First-principles data

With DFT-LDA, we obtain for CuSnO2 in P4/nmm (on the lattice of CdSnO2) a density of states within about 0.2 eV of the Fermi level of 0.491 states/eV per atom.

With r2SCAN meta-GGA, we obtain for hexagonal Ca2H3NO6 in P-62m, No. 189 a density of 2.774 g/cm³, a mean distance to the nearest neighbour of 1.312 Å, a lattice constant a of 6.324 Å, a lattice constant c of 3.338 Å and a mean distance from the Ca site to its 15 nearest neighbours of 2.628 Å.

With GFN1-xTB (tight binding), we obtain for SnGeSi5C5 in Cm (-1% biaxial strain in the (001) plane) a density of states within about 0.4 eV of the Fermi level of 0.180 states/eV per atom.

Calculations on trigonal SnReTe4 in P3m1, No. 156 with rev-vdW-DF2 yield an energy of formation of 0.16 eV/atom.

With PET-OMat-S (machine-learned potential), we obtain for monoclinic RuPtGeSi in P21, No. 4 (under biaxial strain of +1.5% in the (010) plane) an energy relative to the unstrained cell of 3.939 meV/atom and a mean in-plane stress, positive in tension of 2.808 GPa.

Calculations on Sc2Se3 in R-3m with vdW-DF-C09 yield a hole mass (harmonic mean over directions) of 0.734 m_e.

With DFT (PBEsol), we obtain for ZrVWC2 in R3m (+2.4% biaxial strain in the (0001) plane, other dimensions held) a density of states within about 0.2 eV of the Fermi level of 0.330 states/eV per atom, an energy relative to the unstrained cell of 21.00 meV/atom and a mean in-plane stress, positive in tension of 11.34 GPa.

With DFT (PBE), we obtain for Mn2AlC2 in Cmmm (on the lattice of Mn2AlB2) a mean distance to the nearest neighbour of 1.997 Å and a mean distance from the C site to its 2 nearest neighbours of 1.738 Å.

Calculations on hexagonal Y3Cr3Co5Sn4 in P63mc, No. 186 with DFT (PBE) yield a lattice constant a of 9.020 Å and a lattice constant c of 7.564 Å.

Calculations on rock salt LiCl in Fm-3m, No. 225 with DFT-LDA yield a theoretical band gap of 6.49 eV. Experiment gives it a band gap of 9.4 eV (NaCl structure).

Calculations on fluorite CdF2 in Fm-3m, No. 225 (under biaxial strain of +1% in the (111) plane) with DFT (PBE) yield a static permittivity of 9.4. Experimentally, unstrained CdF2 (fluorite, Fm-3m) has a static permittivity of 8.33 (298 K).

Calculations on hexagonal CdCo6Ge6 in P6/mmm, No. 191 with DFT (PBEsol) yield a density of states within about 0.4 eV of the Fermi level of 0.592 states/eV per atom.

With HSE06@PBE, we obtain for trigonal ordered SnS1.5Se0.5 in P3m1, No. 156 a theoretical band gap of 1.26 eV.

Calculations on tetragonal AgPb3 in I4/mmm, No. 139 (under biaxial strain of -0.75% in the (100) plane) with PET-OMat-S (machine-learned potential) yield a volume of 28.4 Å³/atom.

Calculations on rhombohedral GaB4P4As in R3m, No. 160 with r2SCAN meta-GGA yield a volume of 13.6 Å³/atom.

Calculations on B2 CoAl (under biaxial strain of -0.5% in the (110) plane) with DFT (PBE) yield a volume of 11.5 Å³/atom.

With RPBE, we obtain for Fe5Co4Ni in P4/mmm a density of states within about 0.2 eV of the Fermi level of 0.846 states/eV per atom, a spin polarisation near the Fermi level of -67.92 % and a largest spin moment on one atom of 2.803 μB.

Calculations on cubic ordered Ga0.25In0.75N in P-43m, No. 215 with HSE06 hybrid DFT yield a theoretical smallest direct gap of 0.800 eV.

Calculations on orthorhombic BiNbO4 in Cmmm, No. 65 with DFT (PBE) yield an energy of formation of -1.93 eV/atom.

Calculations on hexagonal BaSrZr2S6 in P-6m2, No. 187 (at a pressure of 8 GPa) with DFT (PBE) yield a theoretical band gap of 0.00 eV.

With DFT (PBE), we obtain for TaNb5N6 in P-6m2 a lattice constant a of 2.981 Å, a lattice constant c of 16.72 Å, a density of 9.416 g/cm³, a mean distance to the nearest neighbour of 2.212 Å, a shortest distance from Nb to its first shell of neighbours of 2.211 Å and a longest distance from Nb to its first shell of neighbours of 2.224 Å.

Calculations on monoclinic RbSO2F in P21/m, No. 11 with DFT (PBEsol) yield a volume of 19.1 Å³/atom. Measurements on it find a volume of 19.46 Å³/atom (diffraction).

Calculations on rhombohedral MgBi2TiO6 in R-3, No. 148 with MACE-MPA-0 (machine-learned potential) yield an elastic constant C44 of 53.86 GPa, a Poisson's ratio (Hill average) of 0.244, a longitudinal speed of sound in a polycrystal of 4.881 km/s, a transverse speed of sound in a polycrystal of 2.840 km/s and an elastic Debye temperature of 401.1 K.

Calculations on rhombohedral ZrVSiN in R3m, No. 160 with r2SCAN meta-GGA yield a volume of 13.5 Å³/atom.